DFT results

HSE06 run on Al₂PtRh (I4/mmm, tetragonal) finished: calculated band gap = 0.00 eV
HSE06 run on Ba₂O₄Ta (I4/mmm, tetragonal), at 4 GPa finished: calculated band gap = 0.00 eV
DD-r²SCANH run on zircon-type O₄VY, (001) in-plane biaxial strain of -1.5% finished: calculated band gap = 5.51 eV; vs measured: unstrained O4VY (zircon, I41/amd): band gap = 3.8 eV (single crystal, optical absorption and reflectance)
r²SCAN+SOC run on MoZn₂ (R3̄m, rhombohedral), fixed MoPd₂ cell finished: calculated band gap = 0.00 eV